DFT results

We ran PBE on La2Mn2GaGe3 [I-4m2] and found that its maximum on-site magnetic moment is 3.05 Bohr magnetons, its μ_0M_s is 0.00 T, its Fermi-level spin polarization magnitude is 0.0 % and its energy change from FM to the most stable non-FM ordering is -85 meV per magnetic atom. We ran PBE on potassium manganese selenide (K2MnSe2) [Ibam, No. 72] and found that its maximum on-site magnetic moment is 3.92 Bohr magnetons, its μ_0M_s is 0.00 T and its energy change from FM to the most stable non-FM ordering is -250 meV per magnetic atom. We ran r2SCAN on Ba2 Cu1 O6 Sb1 [P4/mmm, No. 123] and found that its maximum on-site magnetic moment is 0.82 Bohr magnetons, its μ_0M_s is 0.00 T, its Fermi-level spin polarization magnitude is 0.0 % and its energy change from FM to the most stable non-FM ordering is -66.8 meV per magnetic atom. When fluorite-type manganese(II) fluoride is calculated with r2SCAN, the maximum on-site magnetic moment is 4.37 Bohr magnetons, the μ_0M_s is 0.00 T and the energy change from FM to the most stable non-FM ordering is -13 meV per magnetic atom. When MnF2 (rutile, P42/mnm) is measured, the ordered moment is 5 μB (for Mn). We ran PBE on ZnFe2O4 (zinc ferrite) [R3m, No. 160] and found that its maximum on-site magnetic moment is 3.60 Bohr magnetons, its μ_0M_s is 0.00 T and its energy change from FM to the most stable non-FM ordering is -79 meV per magnetic atom. Measurements on ZnFe2O4 (Fd-3m) find an ordered moment of 3 μB (single crystal, for Fe, 6 K, single-crystal neutron diffraction). Measurements on ZnFe2O4 (spinel, Fd-3m) find a saturation magnetisation of 0.276 T (film, nanostructure, sputtered, annealed 300 C in air, nanocrystalline, cation-disordered, field in plane). When manganese cobalt germanide (Mn4CoGe4) [Pmm2, No. 25] is calculated with r2SCAN, the maximum on-site magnetic moment is 3.56 Bohr magnetons, the μ_0M_s is 1.14 T, the Fermi-level spin polarization magnitude is 31 % and the energy change from FM to the most stable non-FM ordering is 18.1 meV per magnetic atom. When zinc manganese bromide (ZnMnBr4) [R-3m, No. 166] is calculated with r2SCAN+U+rVV10 (remark: the magnetic order is undecided), the maximum on-site magnetic moment is 4.55 Bohr magnetons, the μ_0M_s is 0.38 T and the energy change from FM to the most stable non-FM ordering is 0.0 meV per magnetic atom. We ran r2SCAN on Ni2Mn3O8 [C2/m] and found that its maximum on-site magnetic moment is 2.47 Bohr magnetons, its μ_0M_s is 0.46 T and its energy change from FM to the most stable non-FM ordering is -91 meV per magnetic atom. When Co2 O6 Sb1 Sr1 [P312, No. 149] is calculated with r2SCAN+U (remark: the magnetic order is undecided), the maximum on-site magnetic moment is 2.57 Bohr magnetons, the μ_0M_s is 0.26 T and the energy change from FM to the most stable non-FM ordering is 0.0 meV per magnetic atom. We ran r2SCAN on intermetallic Y5Bi3 [P63/mcm, No. 193] (remark: the magnetic order is undecided) and found that its maximum on-site magnetic moment is 0.28 Bohr magnetons, its μ_0M_s is 0.06 T, its Fermi-level spin polarization magnitude is 11 % and its energy change from FM to the most stable non-FM ordering is 3 meV per magnetic atom. When A15 V3Au [Pm-3n] is calculated with PBEsol (remark: the magnetic order is undecided), the maximum on-site magnetic moment is 0.15 Bohr magnetons, the μ_0M_s is 0.13 T, the Fermi-level spin polarization magnitude is 3 % and the energy change from FM to the most stable non-FM ordering is 1 meV per magnetic atom. When cesium thallium gadolinium oxide (Cs2TlGdO4) [P21, No. 4] is calculated with r2SCAN (remark: the magnetic order is undecided), the maximum on-site magnetic moment is 6.80 Bohr magnetons, the μ_0M_s is 0.44 T and the energy change from FM to the most stable non-FM ordering is 0.0 meV per magnetic atom. We ran r2SCAN+U on sodium nickel fluoride (Na5Ni3F18) [C2, No. 5] (remark: the magnetic order is undecided) and found that its maximum on-site magnetic moment is 0.43 Bohr magnetons, its μ_0M_s is 0.03 T and its energy change from FM to the most stable non-FM ordering is 0.0 meV per magnetic atom. We ran r2SCAN+U+rVV10 on cesium manganese fluoride (Cs3Mn2F9) [Cm, No. 8] (remark: the magnetic order is undecided) and found that its maximum on-site magnetic moment is 3.23 Bohr magnetons, its μ_0M_s is 0.37 T and its energy change from FM to the most stable non-FM ordering is 0.0 meV per magnetic atom. We ran r2SCAN+U+rVV10 on Cs4Bi2MnCl12 [R-3m] (remark: the magnetic order is undecided) and found that its maximum on-site magnetic moment is 4.45 Bohr magnetons, its μ_0M_s is 0.00 T and its energy change from FM to the most stable non-FM ordering is 0.0 meV per magnetic atom. When neptunium nickel boride (Np2Ni21B6) [Fm-3m, No. 225] is calculated with r2SCAN (remark: the magnetic order is undecided), the maximum on-site magnetic moment is 2.80 Bohr magnetons, the μ_0M_s is 0.19 T and the Fermi-level spin polarization magnitude is 26 %. When cesium copper mercury fluoride (Cs2CuHgF6) [I4/mmm, No. 139] is calculated with r2SCAN (remark: the magnetic order is undecided), the maximum on-site magnetic moment is 0.74 Bohr magnetons, the μ_0M_s is 0.07 T and the energy change from FM to the most stable non-FM ordering is 0.0 meV per magnetic atom. We ran r2SCAN on scandium zirconium cobalt silicide (Sc3Zr5Co4Si8) [Pm, No. 6] and found that its maximum on-site magnetic moment is 0.96 Bohr magnetons, its μ_0M_s is 0.05 T, its Fermi-level spin polarization magnitude is 1 % and its energy change from FM to the most stable non-FM ordering is -10 meV per magnetic atom. When spinel mercury chromite is calculated with r2SCAN+rVV10 (remark: the magnetic order is undecided), the maximum on-site magnetic moment is 2.46 Bohr magnetons, the μ_0M_s is 0.86 T and the energy change from FM to the most stable non-FM ordering is 0.0 meV per magnetic atom. When it is measured, the ordered moment is 1.74 μB (for Cr, assuming a single magnetic phase, at a low temperature, by neutron diffraction, on a polycrystal). We ran r2SCAN+rVV10 on potassium manganese telluride (K2MnTe2) [I-42d, No. 122] and found that its maximum on-site magnetic moment is 4.33 Bohr magnetons, its μ_0M_s is 0.00 T and its energy change from FM to the most stable non-FM ordering is -63 meV per magnetic atom. We ran r2SCAN on La1 Mn1 N1 Si1 [P4/nmm, No. 129] and found that its maximum on-site magnetic moment is 2.80 Bohr magnetons, its μ_0M_s is 0.00 T, its Fermi-level spin polarization magnitude is 0.0 % and its energy change from FM to the most stable non-FM ordering is -92 meV per magnetic atom. We ran r2SCAN+U on barium scandium uranium oxide (Ba2ScUO6) [Fm-3m, No. 225] (remark: the magnetic order is undecided) and found that its maximum on-site magnetic moment is 0.89 Bohr magnetons, its μ_0M_s is 0.00 T and its energy change from FM to the most stable non-FM ordering is 0.0 meV per magnetic atom. When Cl3 Fe1 O1 Pd1 [Pmn21, No. 31] is calculated with r2SCAN+U+rVV10, the maximum on-site magnetic moment is 3.88 Bohr magnetons, the μ_0M_s is 0.00 T and the energy change from FM to the most stable non-FM ordering is -116 meV per magnetic atom. We ran PBE on MnSe (manganese selenide) [P-6m2, No. 187] and found that its maximum on-site magnetic moment is 3.98 Bohr magnetons, its μ_0M_s is 0.00 T, its Fermi-level spin polarization magnitude is 0.0 % and its energy change from FM to the most stable non-FM ordering is -232 meV per magnetic atom.